With r2SCAN, we obtain for LaNi2Pb in Pmma a ρ of 9.423 g/cc, a mean nearest-neighbor separation of 2.603 Å, a unit cell dimension a of 5.368 Å, a unit-cell edge length b of 4.113 Å, a lattice constant c of 7.399 Å and a Pb–neighbour distance averaged over the 4 closest atoms of 2.712 Å.

With r2SCAN, we obtain for Ba2CoGe in R3m a ρ of 4.810 g/cc, a mean nearest-neighbor separation of 2.867 Å, a unit cell dimension a of 4.243 Å, a lattice constant c of 26.98 Å and a Ba–neighbour distance averaged over the 6 closest atoms of 3.284 Å.

With HSE06, we obtain for ordered Sr0.5Ca0.5F2 in P4/mmm (superlattice, 1/1 stacking) a ρ of 3.764 g/cc, a mean nearest-neighbor separation of 2.419 Å, a unit cell dimension a of 3.982 Å, a lattice constant c of 5.666 Å, a Ca–neighbour distance averaged over the 8 closest atoms of 2.406 Å and a Sr–neighbour distance averaged over the 8 closest atoms of 2.482 Å.

Calculations on La4Pd4CuAg in Pmmm (1 + 1 superlattice) with r2SCAN yield a ρ of 8.005 g/cc, a mean nearest-neighbor separation of 2.823 Å, a unit cell dimension a of 3.917 Å, a unit-cell edge length b of 4.154 Å, a lattice constant c of 14.70 Å and an Ag–neighbour distance averaged over the 2 closest atoms of 2.841 Å.

With r2SCAN, we obtain for Hf2O in P-3m1 a ρ of 13.62 g/cc, a mean nearest-neighbor separation of 2.298 Å, a unit cell dimension a of 3.197 Å, a lattice constant c of 5.137 Å and a Hf–neighbour distance averaged over the 3 closest atoms of 2.298 Å.

Calculations on FeHf3Se2Zr3 in P-62m (superlattice, 1/1 stacking) with r2SCAN yield a ρ of 9.931 g/cc, a mean nearest-neighbor separation of 2.714 Å, a unit cell dimension a of 7.512 Å, a lattice constant c of 3.500 Å, a Hf–neighbour distance averaged over the 2 closest atoms of 2.528 Å and a Zr–neighbour distance averaged over the 2 closest atoms of 2.862 Å.

With PBEsol, we obtain for Co4GaGe2Li in P4/nmm (superlattice, 2/2 stacking) a ρ of 8.569 g/cc, a mean nearest-neighbor separation of 2.401 Å, a unit cell dimension a of 3.997 Å, a lattice constant c of 11.10 Å, a Ga–neighbour distance averaged over the 8 closest atoms of 2.433 Å and a Li–neighbour distance averaged over the 8 closest atoms of 2.433 Å.

Calculations on CuPdSe2Te2 in P2/m (superlattice, 1/1 stacking) with r2SCAN yield a ρ of 7.368 g/cc, a mean nearest-neighbor separation of 2.554 Å, a unit cell dimension a of 5.011 Å, a unit-cell edge length b of 3.846 Å, a lattice constant c of 6.832 Å and a conventional unit cell angle β of 93.54 deg.

Calculations on N2TaY in P63/mmc with r2SCAN yield a ρ of 10.23 g/cc, a mean nearest-neighbor separation of 2.272 Å, a unit cell dimension a of 3.175 Å, a lattice constant c of 11.07 Å and an Y–neighbour distance averaged over the 6 closest atoms of 2.351 Å.

With r2SCAN, we obtain for Cu2LaLiP2 in P-3m1 a ρ of 5.731 g/cc, a mean nearest-neighbor separation of 2.516 Å, a unit cell dimension a of 4.043 Å, a lattice constant c of 6.856 Å and a La–neighbour distance averaged over the 14 closest atoms of 3.205 Å.

With r2SCAN, we obtain for ordered Hf0.5Ti0.5Ir in Pmma (superlattice, 4/4 stacking) a ρ of 15.76 g/cc, a mean nearest-neighbor separation of 2.714 Å, a unit cell dimension a of 4.255 Å, a unit-cell edge length b of 3.584 Å, a lattice constant c of 16.88 Å and a Hf–neighbour distance averaged over the 12 closest atoms of 2.895 Å.

Calculations on CdCrHf2 in P4/mmm with r2SCAN yield a ρ of 11.50 g/cc, a mean nearest-neighbor separation of 2.834 Å, a unit cell dimension a of 3.268 Å, a lattice constant c of 7.049 Å and a Cd–neighbour distance averaged over the 14 closest atoms of 3.194 Å.

Calculations on PdRhAl4 in P4/mmm (1 + 1 superlattice) with r2SCAN yield a ρ of 5.216 g/cc, a mean nearest-neighbor separation of 2.526 Å, a unit cell dimension a of 4.141 Å, a lattice constant c of 5.889 Å, a Pd–neighbour distance averaged over the 8 closest atoms of 2.564 Å and a Rh–neighbour distance averaged over the 8 closest atoms of 2.518 Å.

With PBEsol, we obtain for MnNiSi in Pnma a ρ of 6.835 g/cc, a mean nearest-neighbor separation of 2.295 Å, a unit cell dimension a of 5.735 Å, a unit-cell edge length b of 3.525 Å, a lattice constant c of 6.813 Å and a Ni–neighbour distance averaged over the 4 closest atoms of 2.250 Å. Experimentally, it has a = 5.901, b = 3.606, c = 6.902 Å (on the paper's own axes).

With r2SCAN, we obtain for SbSn in Pmna (superlattice, 4/4 stacking) a ρ of 7.029 g/cc, a mean nearest-neighbor separation of 3.079 Å, a Sn–neighbour distance averaged over the 6 closest atoms of 3.114 Å and a Sb–neighbour distance averaged over the 6 closest atoms of 3.133 Å. Experiment gives SbSn (B1, Fm-3m) a density of 6.94 g/cm³.

With r2SCAN+rVV10, we obtain for S3SeSnTa in Pmc21 a ρ of 5.722 g/cc, a mean nearest-neighbor separation of 2.411 Å, a unit cell dimension a of 3.389 Å, a unit-cell edge length b of 8.161 Å, a lattice constant c of 9.964 Å and a Sn–neighbour distance averaged over the 6 closest atoms of 3.135 Å.